DFT results

Be3EuO4 [P-62c, no. 190] | GGA-PBE | B_0 138 GPa
sodium yttrium sulfide (NaYS2) [R-3m, no. 166] | r²SCAN | B_0 49 GPa
NpCuFrTe3 [Cmcm, no. 63] | r²SCAN+rVV10 | B_0 26 GPa
Rh4Bi3Sb [Pm] | r²SCAN | B_0 125 GPa
Pb2ZrVO6 [I4mm] | r²SCAN+U | B_0 75 GPa
V4ReGaC4 [P-6m2] | r²SCAN | B_0 260 GPa
Ag3B5O9 [P212121] | r²SCAN | B_0 81 GPa
NaAlC2O6 [C2/c, no. 15] | r²SCAN+rVV10 | B_0 90 GPa
CrB4 [P42/mnm] | r²SCAN | B_0 294 GPa; vs expt.: CrB4 (Pnnm): bulk modulus = 230 GPa (powder, high-pressure X-ray diffraction)
Ca2ScTaO6 [P21/c] | r²SCAN | B_0 169 GPa
Cd4RbAs3 [P4/mmm, no. 123] | r²SCAN+rVV10 | B_0 33 GPa
BeZrSi [P-6m2, no. 187] | r²SCAN | B_0 144 GPa
Zn2IrRh [R-3m, no. 166] | r²SCAN | B_0 212 GPa
CuNaSe [P4/nmm, no. 129] | r²SCAN+rVV10 | B_0 49 GPa
PtV2B2 [Cmmm, no. 65] | r²SCAN | B_0 261 GPa
tetragonal scheelite BVO | r²SCAN | B_0 140 GPa; vs expt.: BiVO4 (C2/c): bulk modulus = 150 GPa
Sc3Co4Si4 [Immm], no spin | r²SCAN | B_0 162 GPa
V5C4P [P-6m2] | GGA-PBE | B_0 266 GPa
IrMg [Pm-3m, no. 221] | GGA-PBE | B_0 144 GPa
monoclinic potassium hexabromorhenate | r²SCAN+rVV10 | B_0 17 GPa
Lu3MgC [Pm-3m] | r²SCAN | B_0 77 GPa
rubidium aluminum molybdate (RbAlMo2O8) [P-3m1, no. 164] | r²SCAN | B_0 40 GPa
Sc3Tm3S8 [R-3m, no. 166] | GGA-PBE | B_0 88 GPa
FeCeB2 [Pnma, no. 62] | r²SCAN | B_0 173 GPa
AlVTi3SiC2 [P3m1, no. 156] | r²SCAN | B_0 170 GPa
M'-type yttrium tantalate, nonmagnetic calculation | r²SCAN | B_0 156 GPa
Al5MoB3C [P3m1, no. 156] | r²SCAN | B_0 139 GPa
Sr2CuO2F2 [I4/mmm] | r²SCAN | B_0 103 GPa
RhPdCd2H2 [P4/mmm] | r²SCAN | B_0 118 GPa
MnWB [P-62m, no. 189] | r²SCAN | B_0 289 GPa
WNb [Fd-3m, no. 227] | r²SCAN | B_0 246 GPa
Au3Tm [C2/m, no. 12] | GGA-PBE | B_0 111 GPa